DFT results

antiperovskite Ti3AlN; MACE-MPA-0 (machine-learned potential); mean atomic volume: 14 Å^3/atom
In2Si2O7 (C2/m); LDA; ΔHf: -2.6 eV per atom
V5S4 (I4/m), (110) facet, 18.8 Å thin film; AM05 (remark: doubtful: it includes the strain energy of another functional's geometry); surface energy γ: 1.1 J/m²
Zn5SSe4 (R3m), (11-20) surface, 8.0 Å film; Stillinger-Weber (force field); surface energy γ: 1.0 J/m²
In3GaN4 (P3m1), neutral In vacancy (site 1 of 6), 48-atom cell; PBEsol; average outward breathing displacement of the defect's nearest neighbours: 0.149 Å; max. displacement of host atoms: 0.193 Å
wurtzite InSb, (10-10) facet, 12.1 Å thin film; LAK; ionization potential (IP): 4.7 eV; vs lab value: InSb (F-43m): ionisation energy = 4.8 eV (photoemission threshold)
Cd2ZnS2Se (I-4m2), (100) surface, 8.1 Å film; PET-OMat-S (machine-learned potential); surface energy γ: 0.3 J/m²
CoPd (Fd-3m), (001) facet, 5.6 Å thin film; PBE; net spin moment: 1.2 μB per atom
Mg2Cu2SnSb (Pmn21), (100) facet, 4.3 Å thin film; vdW-DF-cx (remark: doubtful: it includes the strain energy of another functional's geometry); surface energy γ: 1.1 J/m²
LaGa2 (P6/mmm), neutral Ga-site vacancy, supercell of 24 atoms; LDA; D(E) averaged from about 0.4 eV below to about 0.4 eV above EF: 0.625 states/eV per atom
In3GaSe3S (P3m1), Hg substituting for Ga, 1 in 4; r2SCAN+D3(BJ) (remark: doubtful: the moment doesn't fit the electron count, so bands are partly filled on this k-mesh); total magnetization of the cell: 0.556 Bohr magnetons; largest on-site spin moment: 0.036 Bohr magnetons
Pb2SnS2Se (P3m1), (11-20) facet, 8.5 Å thin film; PBE; surface energy γ: 0.2 J/m²
fluorite-type BaCl2, (111) facet, 12.5 Å thin film; LDA; ionization potential (IP): 7.3 eV
Ga5As4Sb (Cm), neutral Ga-site vacancy (site 3 of 5), supercell of 30 atoms; HSE03 (remark: doubtful: the step to a band edge, which was taken from another method's bands, may not hold here); calculated highest occupied to lowest unoccupied eigenvalue gap: 0.000 eV
InGaS3 (P1), Sn substituting for In (4-fold site), 1 in 6; vdW-DF-C09; calculated largest gap near EF: 0.547 eV; calculated highest occupied to lowest unoccupied eigenvalue gap: 0.000 eV; vs lab value: undoped InGaS3 (P61): band gap = 2.73 eV (imaging spectroscopic ellipsometry)
Sn3GeO4 (I4mm); TPSS (remark: doubtful); reciprocal of the direction-averaged inverse hole effective mass: 1.492 mₑ
GaAlAs2 (Pmn21), (100) facet, 8.0 Å thin film; SevenNet-l3i5 (machine-learned potential); surface energy γ: 0.6 J/m²
2H-SnS2 (P-3m1); HSE06@PBE; calculated bandgap energy: 2.1 eV; vs lab value: band gap = 2.28 eV (single crystal, XPS and inverse photoemission)
GaAlBAs3 (P3m1), Zn incorporated on the Ga sublattice, substituted fraction x = 1/9; r²SCAN; calculated largest gap near EF: 0.482 eV; calculated highest occupied to lowest unoccupied eigenvalue gap: 0.000 eV
ThAgPO (P4/nmm), (100) facet, 4.0 Å thin film; r²SCAN; mean NN distance: 2.396 Å; film thickness measured between the outermost atomic centers: 2.277 Å; minimum nearest-neighbour distance: 2.246 Å
Ti3CN2 (Cmmm), (010) facet, 19.1 Å thin film; r²SCAN; surface energy γ: 1.7 J/m²
fcc Co, (110) facet, 4.9 Å thin film; MEAM (force field); surface energy γ: 2.2 J/m²; vs lab value: Co (Fm-3m): mean surface energy = 2.282 J/m² (high temperature, near melting point)
MgSiO3 (C2/m), (100) facet, 5.2 Å thin film; SevenNet-l3i5 (machine-learned potential); surface energy γ: 0.9 J/m²
HfVO4 (Cmmm), Ta incorporated on the Hf sublattice, substituted fraction x = 1/4; AM05 (remark: doubtful: it includes the strain energy of another functional's geometry); ΔE_sub: 1.4 eV
Bi4S3Se3 (C2/m); PBE+D3(BJ); average spacing between adjacent layers: 9.329 Å
In3GaTe2Se2 (P3m1), Al incorporated on the In sublattice (next to 1 In and 3 Se), substituted fraction x = 1/12; HSE06@PBE; calculated largest gap near EF: 0.806 eV; calculated highest occupied to lowest unoccupied eigenvalue gap: 0.806 eV
Ta3Nb (Fm-3m); r²SCAN; bulk modulus: 195 GPa
rock salt RbBr, (001) facet, 17.0 Å thin film; PBEsol; surface energy γ: 0.1 J/m²
zinc blende ZnS (F-43m), Br incorporated on the S sublattice, substituted fraction x = 1/16; LDA (remark: doubtful); ΔE_sub: 2.2 eV
InGa2AlO6 (Cm); PBE; reciprocal of the direction-averaged inverse hole effective mass: 2.872 mₑ
RbAuSe (Cmcm), biaxially strained by +1.5% in the (001) plane; PBEsol; unit-cell edge length a: 6.863 Å; b lattice parameter: 8.484 Å; length of lattice vector c: 6.704 Å; vs lab value: RbAuSe (Cmcm): a = 6.782, b = 8.332, c = 6.744 Å (diffraction, on the paper's own axes)
MoCoSi, film with its surfaces parallel to the (110) planes, thickness ≈ 8 Å, indices referred to the ordered cell; PBE; unit-cell edge length a: 3.922 Å; b lattice parameter: 5.546 Å; mean NN distance: 2.322 Å; separation of the outermost nuclei along the surface normal: 6.095 Å